{"formula": "B4PAsSb2", "sg": "I-42m", "xc": "PBEsol on HSE06 bands + SOC", "remark": "doubtful", "basal-plane μp at 300 K [cm² V⁻¹ s⁻¹]": 4297, "hole mobility μh along [001] at 300 K [cm² V⁻¹ s⁻¹]": 4545, "average μh in the strain plane at 300 K [cm² V⁻¹ s⁻¹]": 4297, "hole mobility μ⊥ at 300 K (perpendicular to the strain plane) [cm² V⁻¹ s⁻¹]": 4545}
{"formula": "rhombohedral Mg₂STe", "sg": "R3m, No. 160", "xc": "HSE06", "calculated VBM–CBM gap [eV]": 2.33}
{"formula": "beta-cristobalite silica", "sg": "I-42d, No. 122", "case": "(100) plane strained biaxially by +4.5%", "xc": "HSE06", "remark": "doubtful", "volume [Å^3/atom]": 17.2, "experiment": "unstrained SiO2 (P3221): volume 12.56 Å³/atom (diffraction)"}
{"formula": "orthorhombic InB₄N₃P₂", "sg": "Imm2, No. 44", "xc": "PET-MAD-S 1.6 (machine-learned potential)", "formation enthalpy [eV per atom]": 0.02}
{"formula": "monoclinic PtNbSe₄", "sg": "P2/m, No. 10", "xc": "LDA", "density of states within about 0.2 eV of the Fermi energy [states/eV per atom]": 0.568}
{"formula": "orthorhombic SnGe₂SiO₈", "sg": "Cmmm, No. 65", "xc": "TM", "CBM effective mass [m_e]": 0.26}
{"formula": "tetragonal Li₂BaS₂", "sg": "I4/mmm, No. 139", "xc": "PBEsol+D3", "formation enthalpy [eV per atom]": -1.86}
{"formula": "orthorhombic TiVGe", "sg": "Pmm2, No. 25", "xc": "PBEsol", "density of states within about 0.2 eV of the Fermi energy [states/eV per atom]": 0.707, "Hill shear modulus [GPa]": 45.78, "isotropic Young's modulus in the Voigt–Reuss–Hill (VRH) scheme [GPa]": 125.4, "product of resistivity and electron mean free path, averaged over directions [10⁻¹⁶ Ω m²]": 14.31, "Poisson's ratio (Voigt–Reuss–Hill average)": 0.369, "polycrystalline P-wave velocity [km/s]": 5.836}
{"formula": "α-Si3N4", "sg": "P31c", "case": "+4.5% biaxial strain in the (11-20) plane", "xc": "r2SCAN", "static k value": 8.1, "experiment": "unstrained Si3N4 (α, P31c): static permittivity 7.68 (CVD, at 35 GHz, density 3.15 g/cm3)"}
{"formula": "monoclinic Ta₁₀VCr", "sg": "C2/m, No. 12", "xc": "PBEsol", "density of states within about 0.4 eV of the Fermi energy [states/eV per atom]": 1.286, "Hill shear modulus [GPa]": 59.63, "isotropic Young's modulus in the Voigt–Reuss–Hill (VRH) scheme [GPa]": 163.3, "Poisson's ratio (Voigt–Reuss–Hill average)": 0.369, "polycrystalline P-wave velocity [km/s]": 4.272, "polycrystalline shear wave velocity [km/s]": 1.944}
{"formula": "monoclinic BaSr₃Ag₄Se₆", "sg": "Cm, No. 8", "xc": "HISS+SOC", "calculated VBM–CBM gap [eV]": 2.18}
{"formula": "trigonal CaCo₂O₆", "sg": "P-31m, No. 162", "case": "+1.5% strain applied along the [11-20] axis", "xc": "PBEsol", "volume [Å^3/atom]": 11.1}
{"formula": "orthorhombic Mg₃Zn₂Cu", "sg": "Cmmm, No. 65", "xc": "HSE06", "remark": "without LO-TO splitting", "ω_max(Γ) [cm-1]": 256}
{"formula": "orthorhombic WMoSi₂", "sg": "Imm2, No. 44", "xc": "r2SCAN", "D_calc [g/cm^3]": 9.423, "avg. NN distance rNN [Å]": 2.510, "cell parameter a [Å]": 3.127, "b-axis length [Å]": 6.980, "c-axis lattice parameter [Å]": 5.425, "mean Mo-site bond distance (CN = 12) [Å]": 2.821}
{"formula": "Pb4S2SeTe", "sg": "Cm", "xc": "HSE06", "formation enthalpy [eV per atom]": -0.53}
{"formula": "orthorhombic Y₂Pt₂Cu", "sg": "Immm, No. 71", "xc": "BEEF-vdW", "remark": "doubtful: the average over energy may be far from the value at the Fermi level itself, and can even change the other way", "density of states within about 0.2 eV of the Fermi energy [states/eV per atom]": 0.566}
{"formula": "Ba5Nb4O15", "sg": "P-3m1", "xc": "HLE17", "calculated lowest direct band-gap energy E_dir [eV]": 2.945, "experiment": "smallest direct gap 3.9 eV (powder, diffuse reflectance)"}
{"formula": "monoclinic Ba₂SeS₂", "sg": "C2/m, No. 12", "xc": "PET-OMat-S (machine-learned potential)", "bulk modulus K [GPa]": 38}
{"formula": "orthorhombic Mg₂ZnO₃", "sg": "Immm, No. 71", "xc": "r2SCAN", "formation enthalpy [eV per atom]": -2.50}
{"formula": "rhombohedral Li₂ZrI₆", "sg": "R-3, No. 148", "xc": "PET-OMAD-S+D3(BJ) (machine-learned potential)", "formation enthalpy [eV per atom]": -1.41}
{"formula": "Na2LaYSe4", "sg": "P2/m", "xc": "PBEsol", "remark": "without LO-TO splitting", "ω_max(Γ) [cm-1]": 204}
{"formula": "Li2LaYSe4", "sg": "P2/m", "xc": "PBEsol+SOC", "calculated VBM–CBM gap [eV]": 1.48}
{"formula": "CdInPSe", "sg": "R3m", "xc": "HSE06", "calculated VBM–CBM gap [eV]": 1.30}
{"formula": "trigonal Hf₃ZrC₂S₂", "sg": "P3m1, No. 156", "xc": "PBEsol", "C33 [GPa]": 350.6, "C44 [GPa]": 162.2, "Poisson's ratio (Voigt–Reuss–Hill average)": 0.214, "polycrystalline P-wave velocity [km/s]": 5.995, "polycrystalline shear wave velocity [km/s]": 3.614, "Debye temperature from elastic wave velocities [K]": 486.6}